Simulation summary

| Crystal | measured | Method | Average volume per atom [A^3/atom] |
|---|---|---|---|
| C15 Mo2Zr | volume 18.15 Å³/atom (diffraction) | DFT (r2SCAN) | 18.3 |